[HSE06@PBE] Cd2HgS2Se in P3m1, at 2 GPa: calculated bandgap = 1.01 eV
[LDA] Co in Fm-3m: average volume per atom = 10.0 Å³ per atom; vs lab value: volume = 11.13 Å³/atom (291 K, diffraction)
[AM05] L12 InPt3: average volume per atom = 15.8 Å³ per atom; vs lab value: volume = 15.86 Å³/atom (diffraction)
[LDA] CdSnS2 in P4mm: ⟨v_F⟩ = 3.951 10⁵ m/s